DFT results

Crystal; experimental value; Functional; Mean atomic volume [Å^3/atom]
B19 TiPd; TiPd (Pm-3m): volume = 16.08 Å³/atom (diffraction); revTPSS; 15